According to r2SCAN, monoclinic BaNa<sub>2</sub>Si<sub>2</sub>O<sub>6</sub> (P2<sub>1</sub>) has an electron density-of-states effective mass of 0.46 mₑ, a 300 K effective density of conduction-band states N<sub>C</sub> of 7.9e+18 per cm³, a spacing of the two lowest CBs of 0.76 eV, an effective mass of holes of 4.6 mₑ, a DOS effective mass m*<sub>DOS</sub> (holes) of 8.1 mₑ and an effective density of states at the valence band edge at 300 K of 5.8e+20 per cm³.
At the r2SCAN + spin-orbit coupling level, tetragonal AlTlTe<sub>2</sub> (I4/mcm) shows an electronic band gap at the r2SCAN+SOC level of 0.69 eV.
At the r2SCAN level, monoclinic AgPdMg (Cm) shows a minimum Mg–Pd interatomic distance of 2.75 angstrom, a minimum Mg–Ag interatomic distance of 2.77 angstrom and a smallest silver–silver separation d<sub>min</sub> of 2.78 angstrom.
According to r2SCAN+rVV10, KBaNbSe4 (P21/m) has a calculated electronic band gap of 1.95 eV.
At the r2SCAN level, tetragonal Pd<sub>3</sub>MnSr<sub>2</sub>Ge<sub>4</sub> (P-4m2) shows a saturation magnetic polarisation J<sub>s</sub> of 0.21 T and a spin polarization at E<sub>F</sub> of 8 %.
At the r2SCAN+U level, orthorhombic GaFeCaO<sub>4</sub> (Cmcm) shows a bulk-to-shear modulus ratio of 3.21, a longitudinal sound velocity of 6.38 km s⁻¹, a sound velocity v<sub>T</sub> (shear mode) of 2.99 km s⁻¹, a mean acoustic wave velocity of 3.37 km s⁻¹, a Debye temperature θ<sub>D</sub> of 427 K and a κ<sub>L</sub>,min of 1.2 W/(m K).
At the r2SCAN level, tetragonal Sn<sub>3</sub>PtSr (I4mm) shows an E<sub>form</sub> of -0.65 eV per atom.
At the r2SCAN level, tetragonal NbHf<sub>2</sub>B<sub>2</sub> (P4/mbm) shows a partial DOS of Hf 5d states at E<sub>F</sub> per eV and Hf atom of 0.69, a partial DOS of Nb 4d states at E<sub>F</sub> per eV and Nb atom of 1.60 and a partial DOS of B 2p states at E<sub>F</sub> per eV and B atom of 0.22.
According to r2SCAN+U, rhombohedral CrAlF<sub>6</sub> (R-3) has a bulk elastic modulus of 43 GPa.
At the r2SCAN + spin-orbit coupling level, cubic FeCrAs (F-43m) shows a m<sub>orb</sub>(Cr) for M ∥ a of -0.012 μ_B and a m<sub>orb</sub>(Fe) for M ∥ a of 0.046 μ_B.
According to r2SCAN+rVV10, triclinic SnThLi<sub>2</sub>Cl<sub>8</sub> (P-1) has a m<sub>h</sub> at 4° to [001] of 0.98 mₑ, a hole effective mass at 21° from [1−10] of 6.2 mₑ and a hole effective mass at 19° from [110] of 26 mₑ.
According to r2SCAN, tetragonal Ga<sub>9</sub>Ru<sub>5</sub>Sr<sub>2</sub> (I4/mmm) has a partial DOS of Sr 4d states at E<sub>F</sub> per eV and Sr atom of 0.36, a partial DOS of Ru 4d states at E<sub>F</sub> per eV and Ru atom of 0.59, a partial DOS of Ga 4s states at E<sub>F</sub> per eV and Ga atom of 0.023 and a partial DOS of Ga 4p states at E<sub>F</sub> per eV and Ga atom of 0.23.
At the r2SCAN+U level, monoclinic Np<sub>3</sub>ScK<sub>4</sub>O<sub>12</sub> (C2/m) shows an average Bader volume per K atom of 17.7 Å³, an average Bader volume per Sc atom of 9.1 Å³, an average Bader volume per Np atom of 14.1 Å³ and an average Bader volume per O atom of 14.7 Å³.
According to r2SCAN + spin-orbit coupling, CsCl-type FeV has a magnetic anisotropy constant K of 0.018 MJ/m³, an E<sub>MAE</sub> of 0.0014 meV per magnetic atom and a spin-only saturation magnetization μ₀M_s of 0.36 T. Experimentally, FeV (Pm-3m) has a saturation moment per atom of 0.41 μB (saturation magnetisation).
According to r2SCAN, tetragonal Pt<sub>3</sub>NiLa<sub>2</sub>As<sub>4</sub> (P-4m2) has an absorption cross section per unit volume of a small sphere in water from 400 to 700 nm of 16 μm²/μm³ and an absorption cross section per unit volume of a small sphere in water from 700 to 1350 nm of 7.4 μm²/μm³.
At the r2SCAN level, trigonal Ir<sub>2</sub>LaO<sub>6</sub> (P-31m) shows a magnitude of m<sub>s</sub>(Ir) with SOC of 0.53 μ_B and a magnitude of m<sub>s</sub>(O) with SOC of 0.14 μ_B.
According to r2SCAN, tetragonal CdPt<sub>5</sub>P (P4/mmm) has a minimum Pt–P interatomic distance of 2.43 angstrom and a minimum Pt–Cd interatomic distance of 2.78 angstrom.
At the r2SCAN+U level, monoclinic FeCoF<sub>4</sub> (P2<sub>1</sub>/c) shows a V<sub>zz</sub> at the Co nucleus of -9.65 ×10²¹ V/m², an asymmetry parameter of the electric field gradient at Co of 0.23, a Co quadrupolar coupling magnitude of 98.0 MHz, a highest ν<sub>NQR</sub>(Co) of 20.9 MHz, a V<sub>zz</sub> at the Fe nucleus of 16.6 ×10²¹ V/m² and an asymmetry parameter of the electric field gradient at Fe of 0.29.
At the r2SCAN+rVV10 level, rhombohedral CeTlTe<sub>2</sub> (R-3m) shows a largest on-site spin moment (sphere-integrated) of 1.05 μ_B.
According to r2SCAN, tetragonal Ni<sub>7</sub>Cr (P4/mmm) has a reflectivity at 450 nm of 71 %, a reflectivity at 550 nm of 70 %, a reflectivity at 633 nm of 71 % and a reflectivity at 650 nm of 71 %.
According to r2SCAN, cubic Zn<sub>2</sub>Zr<sub>3</sub>O (P4<sub>1</sub>32) has a shear modulus μ of 73.0 GPa, an E-modulus of 185 GPa, a Poisson's ratio of 0.27, a density ρ of 7.20 g/cm^3, a bulk modulus of 134 GPa and an elastic anisotropy (universal index) of 0.00.
At the r2SCAN level, Tb2Mn3Cu9P7 (P-6) shows an E<sub>form</sub> of -0.58 eV per atom.
At the r2SCAN level, monoclinic BeYbH<sub>4</sub> (C2/c) shows an interband imaginary permittivity ε″ at 0.5 eV of 10, an interband imaginary permittivity ε″ at 0.75 eV of 12, an interband imaginary permittivity ε″ at 1 eV of 7.4, an interband imaginary permittivity ε″ at 1.25 eV of 5.0, an interband imaginary permittivity ε″ at 1.5 eV of 4.0 and an interband imaginary permittivity ε″ at 2 eV of 2.8.
At the r2SCAN level, SrHfS3 (P21/m) shows an electron m* (∥ b) of 0.35 mₑ, a m<sub>e</sub>*[100] of 0.72 mₑ and a conduction-band effective mass normal to the (001) plane of 38 mₑ.
According to r2SCAN+U, tetragonal CoSrLi2O4 (I-42m) has a CBM effective mass of 3.50 mₑ.
According to r2SCAN, Ti2MnCo (P4/mmm) has a minimum Ti–Mn interatomic distance of 2.54 angstrom and a minimum Ti–Co interatomic distance of 2.59 angstrom.
At the r2SCAN level, monoclinic Al<sub>2</sub>Cu<sub>3</sub>Ca<sub>2</sub> (C2/m) shows an Al quadrupolar coupling magnitude of 6.54 MHz and a highest ν<sub>NQR</sub>(Al) of 1.80 MHz.
According to r2SCAN, Ti3Mn (Cmcm) has a density of states at the Fermi level of 0.78 per eV per atom.
According to r2SCAN, orthorhombic CuNiY (Pmma) has a free-carrier plasma frequency of 4.03 eV, a square root of the mean-square Fermi velocity of 3.95 ×10⁵ m/s, an interconnect figure of merit ρλ of 13.6 ×10⁻¹⁶ Ω m², a lowest Drude plasma frequency of 3.44 eV, an ω<sub>p</sub>,max of 4.52 eV and a resistivity–mean free path product along the best axis of 10.6 ×10⁻¹⁶ Ω m².
At the r2SCAN level, Y2Rh2Ga (C2/c) shows a real part of the dielectric function at 633 nm of -0.12 and a dielectric loss factor ε″ at 633 nm wavelength of 18.
At the r2SCAN level, tetragonal Ir<sub>4</sub>Y<sub>2</sub>Ge<sub>3</sub>Si (P-4m2) shows a partial DOS of Y 4d states at E<sub>F</sub> per eV and Y atom of 0.67, a partial DOS of Ir 5d states at E<sub>F</sub> per eV and Ir atom of 0.40, a partial DOS of Ge 4s states at E<sub>F</sub> per eV and Ge atom of 0.035, a partial DOS of Ge 4p states at E<sub>F</sub> per eV and Ge atom of 0.29 and a partial DOS of Si 3p states at E<sub>F</sub> per eV and Si atom of 0.42.
At the r2SCAN+U level, Sr2La2CoFeO8 (Pm) shows a mean atomic volume of 13.4 Å^3/atom.